Simulation summary

PET-OMat-S (machine-learned potential) run on CuAuAg6In4 (space group #8) finished: mean atomic volume = 19 Å³/atom
PBE+D3(BJ) run on WReSe4 (space group #11), at 4 GPa finished: mean atomic volume = 19 Å³/atom
r²SCAN run on LaYAl2O6 (space group #121), -4.5% uniaxial strain along [001] finished: mean atomic volume = 10 Å³/atom
PET-MAD-S 1.6 (machine-learned potential) run on SrHfO3 (space group #74), -1.5% biaxial strain in the (001) plane finished: mean atomic volume = 13 Å³/atom
r²SCAN+SOC run on Ba3P (space group #193), at 6 GPa finished: mean atomic volume = 34 Å³/atom
GGA-PBE run on YPt2Si2 (space group #139) finished: mean atomic volume = 17 Å³/atom
CHGNet 0.3.0 (machine-learned potential) run on β-Cu2As2O7 finished: mean atomic volume = 13 Å³/atom [observed: Cu2As2O7 (C2/c): volume 12.40 Å³/atom (293 K, diffraction)]
GGA-PBEsol run on Ga2AlAs3 (space group P3m1) finished: mean atomic volume = 23 Å³/atom
PET-OMAD-S (machine-learned potential) run on Ti3HfCN3 (space group #160), +4.5% biaxial strain in the (0001) plane finished: mean atomic volume = 11 Å³/atom
r²SCAN run on Mg2SnS3 (space group Immm) finished: mean atomic volume = 20 Å³/atom
r²SCAN run on CO2 (space group #180), at 6 GPa finished: mean atomic volume = 8 Å³/atom [observed: CO2 (Pa-3) at ambient pressure: volume 14.82 Å³/atom (150 K, diffraction)]
PET-MAD-S 1.6+D3(BJ) (machine-learned potential) run on SiO2 (space group I41/amd) finished: mean atomic volume = 8 Å³/atom [observed: SiO2 (P3221): volume 12.56 Å³/atom (diffraction)]
GGA-PBE run on CSi3 (space group #160), -2.4% biaxial strain in the (0001) plane finished: mean atomic volume = 14 Å³/atom
LDA run on SnNbTe4 (space group #187), at 4 GPa finished: mean atomic volume = 26 Å³/atom
MACE-MPA-0 (machine-learned potential) run on TiSi (space group #65) finished: mean atomic volume = 14 Å³/atom
rSCAN run on H4FeO2Cl2 (space group #12) (remark: doubtful: it relaxed to a cell whose proportions differ from the given one's by over 8%) finished: mean atomic volume = 12 Å³/atom [observed: volume 12.06 Å³/atom (diffraction)]